Within anisotropic Eliashberg theory in PBEsol, Hf2AuSb3 (space group P-4m2) is found to have a T_c obtained by solving the anisotropic Eliashberg equations of 1.0 K.
Within r²SCAN+D4, averaged at 300 K, AlSi3C3N (space group C2221) is found to have an average hole effective mass of 0.77 m_0.
K2TeCl4 (space group P4/mmm) was studied in HSE06, where its computed energy gap equals 2.11 eV.
InTeI (space group P21/c) was studied in r²SCAN+rVV10, where its m_e* equals 0.62 m_0.
Within self-consistent phonons (a learned potential corrected by PBEsol, on DFT's structure as the potential relaxed it when warm), Cs2SeF6 (space group Fm-3m) (temperature: 300) is found to have a static frequency of the softest superlattice mode at 300 K from SCPH using an interatomic potential corrected to PBEsol of 19 1/cm, a static SCPH frequency of the lowest cell-doubling mode at 300 K with a PBEsol-corrected potential of 23 1/cm, a static SCPH frequency of the lowest Γ-point optical mode at 300 K with a PBEsol-corrected potential of 45 1/cm, an anharmonicity metric σ_A (SCPH, T = 300 K, relaxed with an MLFF corrected to the PBEsol level) of 0.35, a V_atom (300 K, SCPH, PBEsol-corrected machine-learned force field) of 22.17 Å³ per atom and a F_vib(300 K) from SCPH with a PBEsol-corrected MLIP of -35.5 meV per atom.
Within r²SCAN+rVV10, K2CoPt3Te6 (space group P-3m1) is found to have a solar absorptivity of a planar surface of 65 %.
marcasite-type FeP2 (space group Pnnm) was studied in r2SCAN, where its ω_max(Γ) without LO-TO splitting equals 497 1/cm, its minimum optical vibrational frequency equals 223 1/cm and its r.m.s. frequency √⟨ω²⟩ of the vibrational modes equals 331 1/cm.
Within r2SCAN, Na5TaO5 (space group C2/c) is found to have a computed energy gap of 3.08 eV.
ScCu2Si2 (space group I4/mmm) was studied in r²SCAN+rVV10, where its ΔE_f equals -0.54 eV atom⁻¹.
Heusler Co2TiSi (spin polarisation off) was studied in r2SCAN, where its computed energy gap equals 0.00 eV.
Within r2SCAN, KSmCu2As2 (space group P63/mmc) is found to have a ΔE_f of -0.79 eV atom⁻¹.
ScCBr (space group C2/m) was studied in r²SCAN+rVV10, where its lowest principal plasma energy equals 0.46 eV, its solar absorptivity of a planar surface equals 56 %, its negative of the ratio of the real to the imaginary part of the permittivity at 633 nm equals 0.00 and its reflectance at 633 nm equals 37 %.
CoF3 (space group R-3c) was studied in r2SCAN, where its cell volume per atom equals 12.0 Å³ per atom. Experimentally, CoF3 (R-3c) has a volume of 12.09 Å³/atom (diffraction).
MgZrIr2 (space group P4/mmm) was studied in r2SCAN, where its cell volume per atom equals 16.4 Å³ per atom.
Li2CuAlAs2 (space group Ibam) was studied in r²SCAN, of the electrons alone, at long wavelengths, where its n_max − n_min equals 0.598 and its real part of the refractive index equals 3.140.
Si2N2IBr (space group Pc) was studied in r²SCAN+rVV10, where its total magnetic moment per atom equals 0.00 μB/atom.
Within r2SCAN, GaAsO4 (space group I-42m) is found to have a density of 4.61 g/cc and a cohesive energy (E_coh) of 4.37 eV atom⁻¹. Experiment gives GaAsO4 (hexagonal, P3121) a density of 4.2 g/cm³.
Within PBEsol, Tc2AlSi2 (space group I4/mmm) is found to have a ΔE_f of -0.64 eV atom⁻¹.
Sr2AgAs2H (space group P3m1) was studied in r²SCAN with independent particles and r²SCAN's gap, where its independent-particle electronic dielectric constant equals 11.56 and its polarization-dependent absorption edge shift equals 1.50 eV.
Na2NiRhGe2 (space group P-4m2) was studied in PBEsol, where its computed energy gap equals 0.00 eV.
K4TaSe4F (space group P-43m) was studied in an independent-particle absorption spectrum (r²SCAN, shifted to HSE06's gap), where its optical anisotropy Δn (589 nm) equals 0.000, its 589 nm refractive index equals 2.07 and its computed optical absorption edge minus bandgap equals 0.13 eV.
Within r2SCAN, BaAgAuSb2 (space group P4/nmm) is found to have a total magnetic moment per atom of 0.00 μB/atom.
Within PBEsol with the coupling to phonons, CaAcSb (space group I4/mmm) is found to have a Sommerfeld coefficient of 5.21 mJ/(mol K²).
Zn2GeSiN4 (space group Pc) was studied in r²SCAN+rVV10, where its ΔE_f equals -0.71 eV atom⁻¹.
Sr4H4I3Br (space group P4mm) was studied in DD-r²SCANH with spin-orbit coupling, where its energy by which the lowest direct gap exceeds the band gap with the DD-r2SCANH functional equals 0.05 eV.
Within r2SCAN, MgZnSn2O6 (space group R3) is found to have a total magnetic moment per atom of 0.00 μB/atom.
KN3 (space group C2/m) was studied in r2SCAN, where its cell volume per atom equals 16.7 Å³ per atom. In the lab, KN3 (I4/mcm) shows a volume of 16.62 Å³/atom (diffraction).
KIrB (space group P4/nmm) (wavelength: 633, thickness: 10) was studied in PBEsol, for the best-conducting or the mean polarisation (remark: above a zero of ε1 at 1.22 eV that is too damped to count), where its lowest plasmon energy for the most conductive or the average polarisation equals 8.00 eV.
KLi5Sb2 (space group R-3m) was studied in r2SCAN, where its density equals 3.00 g/cc, its decomposition energy (negative if stable) equals 34 meV per atom and its cohesive energy (E_coh) equals 2.42 eV atom⁻¹.
Within r2SCAN, Ti2SiAsTe2 (space group P-4m2) is found to have an unscreened plasma frequency ω_p from the r²SCAN functional of 3.33 eV, a r2SCAN resistivity of a square wire of width 8 nm at 300 K of 26.0 micro-ohm cm, a r2SCAN electron-phonon resistivity at 77 K in the Ziman approximation of 2.15 micro-ohm cm, a temperature coefficient of the phonon-limited resistivity at 300 K in r2SCAN of 0.39 % per K, a τ_Drude (300 K, r2SCAN) of 23.1 fs and a ρ_max/ρ_min over crystal directions of 28.21.
Within a learned potential, which relaxed it where DFT didn't, LiPtAs (space group F-43m) is found to have an equilibrium volume predicted by a machine-learned interatomic potential of 16.21 Å³ per atom, a formation energy E_f from a purely MLIP-based relaxation of -0.457 eV atom⁻¹ and an energy above hull after MLIP-only relaxation of 184 meV per atom.
Within r²SCAN+rVV10, HgCdSiTe4 (space group Pc) is found to have a ΔE_f of -0.24 eV atom⁻¹.